Computed values

ordered Hf<sub>0.25</sub>Ti<sub>0.75</sub>O<sub>2</sub> (space group Cm), (100) plane strained biaxially by -1%
functional: MACE-MPA-0+D3(BJ) (machine-learned potential)
volume: 12.6 Å³ per atom

Hf3NbS8 (space group P2/m), +3% uniaxial strain along [010]
functional: PBE+D3(BJ)
volume: 21.0 Å³ per atom

HfZr<sub>4</sub>NbN<sub>6</sub> (space group Cm), (001) plane strained biaxially by +3%
functional: BLYP
volume: 12.9 Å³ per atom

FeAs (space group P63/mmc)
functional: PET-OMat-S (machine-learned potential)
volume: 14.2 Å³ per atom
experiment: FeAs (Pnma): volume = 13.81 Å³/atom (diffraction)

Zr<sub>6</sub>Co<sub>7</sub>Al<sub>16</sub> (space group Fm-3m)
functional: GGA-PBEsol
volume: 14.7 Å³ per atom

ordered Si<sub>0.5</sub>Ge<sub>0.5</sub> (space group Pmma), (010) plane strained biaxially by -1%
functional: GGA-PBEsol
volume: 21.1 Å³ per atom

CuMnP (space group P4/nmm), uniaxial strain ∥ [100]: -1.2%
functional: MACE-MPA-0 (machine-learned potential)
volume: 11.6 Å³ per atom

ordered Na<sub>0.25</sub>K<sub>0.75</sub>H (space group Pmmm)
functional: PET-OMat-S (machine-learned potential)
volume: 20.9 Å³ per atom